First-principles data

crystal, space group, system, functional, remark, result, lab value
WSe3, P-421m, -, DFT-HSE06, -, calculated Eg^dir 1.367 eV, -
monoclinic Al3CoNi3Pt, Pm, -, DFT-PBEsol, -, volume per atom 11.9 A^3/atom, -
tetragonal AlCu3, P4/mmm, under uniaxial strain of -1.5% in the [001] direction, EAM (force field), -, volume per atom 12.0 A^3/atom, -
Al2CoO4 spinel, -, -, RPBE, not the ground state; doubtful: it includes the strain energy of another functional's geometry, E_f -2.21 eV per atom, formation enthalpy = -1948.9 kJ/mol (298 K)
fluorite HfO2, -, -, DFT-PBE, -, volume per atom 11.0 A^3/atom, volume = 11.15 Å³/atom (diffraction)
orthorhombic MnOTe, Imm2, "(001) biaxial strain, ε = -1%", DFT-PBEsol, -, total magnetic moment per atom 0.00 μB per atom, -
cubic GeMgSr, F-43m, -, DFT (LDA), doubtful, hole eff. mass (directional harmonic avg.) 0.510 mₑ, -
tetragonal Cl5KPb2, I4/mcm, under 3 GPa pressure, DFT-PBEsol, -, effective mass of electrons 0.49 mₑ, -
monoclinic BrCl2PSc2, P2/m, -, PBE+D3(BJ), -, E_f -1.56 eV per atom, -
fluorite-type CoSi2, -, "(001) biaxial strain, ε = -0.75%", PET-OMAD-S (machine-learned potential), -, volume per atom 12.4 A^3/atom, unstrained CoSi2 (Fm-3m): volume = 12.87 Å³/atom (diffraction)
monoclinic ordered MgS0.25Se0.25Te0.5, Pm, -, DFT-PBEsol, -, relative energy E_rel (reference: Pmm2 ordering) -10.87 meV per atom, -
tetragonal NbO6Sr2Zr, P4/mmm, -, DFT-PBE, -, volume per atom 14.0 A^3/atom, -
cubic Ba2O6SbTa, Fm-3m, under 10 GPa pressure, HSEsol, -, calculated Eg^dir 2.179 eV, -
hexagonal AgBaBi, P63/mmc, under 1.5 GPa pressure, DFT-HSE06, -, calculated VBM–CBM gap 0.00 eV, -
cubic Ag3CdNiSe4, P-43m, "under uniaxial strain of +1% in the [001] direction, other dimensions fixed", DFT-PBE, -, calculated VBM–CBM gap 0.00 eV, -
4H-SeZn, -, -, SevenNet-l3i5 (machine-learned potential), -, E_f -0.71 eV per atom, SeZn (F-43m): formation enthalpy = -163 kJ/mol (298 K)
PbGeSiN4, Pm, -, PET-OMAD-S+D3(BJ) (machine-learned potential), -, min. optical phonon freq. at Γ (imag. as negative) 42.37 cm-1, -
ilmenite CoMnO3, -, "under uniaxial strain of +3% in the [0001] direction, other dimensions fixed", PET-OMat-S (machine-learned potential), -, "total energy per atom referenced to zero strain 6.707 meV per atom; σ (uniaxial, tension positive) 7.021 GPa", -
LiPdCu, Imma, -, DFT-PBEsol, -, electronic DOS in a window of about ±0.2 eV centered on the Fermi energy 0.324 states/eV per atom; arithmetic mean of the Voigt and Reuss shear moduli 49.16 GPa; Young's modulus E in the Hill approximation 127.1 GPa; νH 0.293; longitudinal wave speed cL in a polycrystal 5.003 km s⁻¹; transverse wave speed cT in a polycrystalline solid 2.706 km s⁻¹, -
orthorhombic NbRu3TaTi, Amm2, "(010) biaxial strain, ε = -2.4%", DFT-PBEsol, -, volume per atom 14.7 A^3/atom, -
Ca2PbSnF8, P4mm, -, PBE+D3(BJ), -, volume per atom 15.4 A^3/atom, -
umangite (Cu3Se2), -, -, PET-OMat-S (machine-learned potential), -, volume per atom 17.7 A^3/atom, volume = 17.54 Å³/atom (diffraction)
tetragonal ordered GaP0.4As0.6, I-4m2, under uniaxial strain of +1% in the [100] direction, DFT-PBE, -, effective mass of electrons 0.04 mₑ, -
Na2BiVO6, R3, -, MACE-MPA-0 (machine-learned potential), -, bulk modulus B0 84 GPa, -
orthorhombic CaCd2S3, Cmmm, with the lattice vectors of SrCd2S3, WC, -, calculated VBM–CBM gap 0.00 eV, -
MnS2, -, atomically thin sheet, DFT-PBE, not the ground state; doubtful, work function Φ 5.72 eV, -
SnSiO4, C2, +1% uniaxial strain along [001], DFT-PBE, -, volume per atom 17.7 A^3/atom, -
trigonal Ga5N6Sc, P3m1, -, PET-OMAD-S+D3(BJ) (machine-learned potential), -, bulk modulus B0 178 GPa, -
monoclinic Br4CuGa, C2/m, -, PBE+D3(BJ), -, volume per atom 24.8 A^3/atom, -
rhombohedral ordered InP0.6As0.4, R3m, -, DFT-PBE, -, E_f -0.23 eV per atom, -
LiNiZrO4, Pmc21, -, PBE+U, -, total magnetic moment per atom 0.00 μB per atom, -
GeSi2N4, Cc, +2% biaxial strain in the (001) plane, mBJ, -, calculated Eg^dir 4.044 eV, -